rhombohedral BiFeO3 (R3c), -1% uniaxial strain along [0001]; TM; maximum site-projected spin moment: 3.758 Bohr magnetons; strain energy E_s: 0.644 meV per atom; axial stress under uniaxial loading (tensile positive): -1.329 GPa; vs experiment: unstrained BiFeO3 (rhombohedrally distorted perovskite, R3c): ordered moment = 4.11 μB (single crystal, for Fe)